Y₃CSe₂ in Immm by DFT (r2SCAN) -> Drude plasma frequency 3.75 eV, vF,rms 6.44 ×10⁵ m/s, ρ0λ product 23.2 ×10⁻¹⁶ Ω m², ωp,min 3.11 eV, ωp,max 4.31 eV, ρ × λ (best axis) 18.5 ×10⁻¹⁶ Ω m²
YTiSi3 in P63/mmc by DFT (r2SCAN) -> Drude plasma frequency 3.21 eV, vF,rms 5.40 ×10⁵ m/s, ρ0λ product 27.8 ×10⁻¹⁶ Ω m², ωp,min 3.12 eV, ωp,max 3.39 eV, ρ × λ (best axis) 26.3 ×10⁻¹⁶ Ω m²
Al₃IrCa₂ in P6₃/mmc by DFT (r2SCAN) -> Drude plasma frequency 3.31 eV, vF,rms 4.15 ×10⁵ m/s, ρ0λ product 19.7 ×10⁻¹⁶ Ω m², ωp,min 3.14 eV, ωp,max 3.39 eV, ρ × λ (best axis) 18.5 ×10⁻¹⁶ Ω m²
CrY₆Te₂ in P6̄2m by r2SCAN+rVV10 -> Drude plasma frequency 1.06 eV, vF,rms 1.44 ×10⁵ m/s, ρ0λ product 67.3 ×10⁻¹⁶ Ω m², ωp,min 0.89 eV, ωp,max 1.33 eV, ρ × λ (best axis) 43.9 ×10⁻¹⁶ Ω m²
Zn₆AuPd in C2/m by DFT (r2SCAN) -> Drude plasma frequency 7.38 eV, vF,rms 11.6 ×10⁵ m/s, ρ0λ product 10.8 ×10⁻¹⁶ Ω m², ωp,min 6.63 eV, ωp,max 8.15 eV, ρ × λ (best axis) 9.12 ×10⁻¹⁶ Ω m²
Rh₆LaSiAs₃ in P6̄m2 by DFT (r2SCAN) -> Drude plasma frequency 3.33 eV, vF,rms 3.73 ×10⁵ m/s, ρ0λ product 17.5 ×10⁻¹⁶ Ω m², ωp,min 3.28 eV, ωp,max 3.35 eV, ρ × λ (best axis) 17.4 ×10⁻¹⁶ Ω m²
Al₂La₃Ca in Pmc2₁ by DFT (r2SCAN) -> Drude plasma frequency 1.82 eV, vF,rms 2.01 ×10⁵ m/s, ρ0λ product 31.5 ×10⁻¹⁶ Ω m², ωp,min 1.59 eV, ωp,max 2.13 eV, ρ × λ (best axis) 23.0 ×10⁻¹⁶ Ω m²
CaNi2As2 in I4/mmm by DFT (r2SCAN) -> Drude plasma frequency 4.74 eV, vF,rms 5.53 ×10⁵ m/s, ρ0λ product 12.4 ×10⁻¹⁶ Ω m², ωp,min 4.30 eV, ωp,max 5.51 eV, ρ × λ (best axis) 9.70 ×10⁻¹⁶ Ω m² [lab value: plasma energy = 4.34 eV (single crystal, in the basal plane, 300 K, ab-plane reflectance)]
MnZr6Cl15 in Im-3m by r2SCAN+rVV10 -> Drude plasma frequency 0.19 eV, vF,rms 1.15 ×10⁵ m/s, spin polarization of the current -100 %
Pt₁₂SrB₆ in R3̄m by DFT (r2SCAN) -> Drude plasma frequency 3.08 eV, vF,rms 4.23 ×10⁵ m/s, ρ0λ product 24.2 ×10⁻¹⁶ Ω m², ωp,min 2.89 eV, ωp,max 3.16 eV, ρ × λ (best axis) 23.0 ×10⁻¹⁶ Ω m²
Ir₄Rh₄Co in I4/mmm by DFT (r2SCAN) -> Drude plasma frequency 4.25 eV, vF,rms 2.96 ×10⁵ m/s, ρ0λ product 8.80 ×10⁻¹⁶ Ω m², ωp,min 4.03 eV, ωp,max 4.65 eV, ρ × λ (best axis) 7.24 ×10⁻¹⁶ Ω m²
ZnTaHf₂ in P4/mmm by DFT (r2SCAN) -> Drude plasma frequency 5.02 eV, vF,rms 4.44 ×10⁵ m/s, ρ0λ product 9.20 ×10⁻¹⁶ Ω m², ωp,min 2.74 eV, ωp,max 5.84 eV, ρ × λ (best axis) 6.89 ×10⁻¹⁶ Ω m²
In₂IrRh in Pmmm by DFT (r2SCAN) -> Drude plasma frequency 5.28 eV, vF,rms 7.85 ×10⁵ m/s, ρ0λ product 14.7 ×10⁻¹⁶ Ω m², ωp,min 4.31 eV, ωp,max 6.38 eV, ρ × λ (best axis) 9.70 ×10⁻¹⁶ Ω m²
Nb₂N (niobium subnitride) in Pnnm by DFT (r2SCAN) -> Drude plasma frequency 5.21 eV, vF,rms 5.54 ×10⁵ m/s, ρ0λ product 10.6 ×10⁻¹⁶ Ω m², ωp,min 4.71 eV, ωp,max 5.92 eV, ρ × λ (best axis) 8.89 ×10⁻¹⁶ Ω m²
ZrPt9Sb2 in P4/mmm by DFT (r2SCAN) -> Drude plasma frequency 2.93 eV, vF,rms 3.06 ×10⁵ m/s, ρ0λ product 20.6 ×10⁻¹⁶ Ω m², ωp,min 2.33 eV, ωp,max 3.19 eV, ρ × λ (best axis) 18.1 ×10⁻¹⁶ Ω m²
ordered Hf₀.₇₅Ti₀.₂₅Rh in P4/mmm by DFT (r2SCAN) -> Drude plasma frequency 4.91 eV, vF,rms 4.13 ×10⁵ m/s, ρ0λ product 8.99 ×10⁻¹⁶ Ω m², ωp,min 3.39 eV, ωp,max 5.52 eV, ρ × λ (best axis) 7.21 ×10⁻¹⁶ Ω m²
ZnCuMg₂ in P4/mmm by DFT (r2SCAN) -> Drude plasma frequency 7.97 eV, vF,rms 12.1 ×10⁵ m/s, ρ0λ product 9.81 ×10⁻¹⁶ Ω m², ωp,min 7.92 eV, ωp,max 8.08 eV, ρ × λ (best axis) 9.80 ×10⁻¹⁶ Ω m²
AgCu₃Ba₂As₄ in P4̄m2 by DFT (r2SCAN) -> Drude plasma frequency 4.14 eV, vF,rms 5.90 ×10⁵ m/s, ρ0λ product 18.6 ×10⁻¹⁶ Ω m², ωp,min 2.14 eV, ωp,max 4.83 eV, ρ × λ (best axis) 13.8 ×10⁻¹⁶ Ω m²
Al₃Ni₄Ti₂ in P3̄m1 by DFT (r2SCAN) -> Drude plasma frequency 3.10 eV, vF,rms 2.82 ×10⁵ m/s, ρ0λ product 15.7 ×10⁻¹⁶ Ω m², ωp,min 3.03 eV, ωp,max 3.13 eV, ρ × λ (best axis) 15.2 ×10⁻¹⁶ Ω m²
Zn₅Au₃Zr₂ in Cmc2₁ by DFT (r2SCAN) -> Drude plasma frequency 3.44 eV, vF,rms 4.37 ×10⁵ m/s, ρ0λ product 19.2 ×10⁻¹⁶ Ω m², ωp,min 1.92 eV, ωp,max 4.45 eV, ρ × λ (best axis) 11.7 ×10⁻¹⁶ Ω m²
Rh₄RuV in Cmmm by DFT (r2SCAN) -> Drude plasma frequency 5.81 eV, vF,rms 4.42 ×10⁵ m/s, ρ0λ product 7.29 ×10⁻¹⁶ Ω m², ωp,min 5.20 eV, ωp,max 6.14 eV, ρ × λ (best axis) 6.63 ×10⁻¹⁶ Ω m²
Ni₁₂Ho₂P₇ in P6̄ by DFT (r2SCAN) -> Drude plasma frequency 1.89 eV, vF,rms 1.85 ×10⁵ m/s, ρ0λ product 28.8 ×10⁻¹⁶ Ω m², ωp,min 1.17 eV, ωp,max 2.82 eV, ρ × λ (best axis) 14.1 ×10⁻¹⁶ Ω m²
Cu₃TlTe₃ in R3̄ by r2SCAN+rVV10 -> Drude plasma frequency 2.76 eV, vF,rms 3.45 ×10⁵ m/s, ρ0λ product 24.6 ×10⁻¹⁶ Ω m², ωp,min 1.79 eV, ωp,max 3.13 eV, ρ × λ (best axis) 20.0 ×10⁻¹⁶ Ω m²
CrCo₂Ge in P4/mmm by DFT (r2SCAN) -> Drude plasma frequency 3.30 eV, vF,rms 4.03 ×10⁵ m/s, ρ0λ product 19.3 ×10⁻¹⁶ Ω m², ωp,min 2.80 eV, ωp,max 3.52 eV, ρ × λ (best axis) 17.1 ×10⁻¹⁶ Ω m²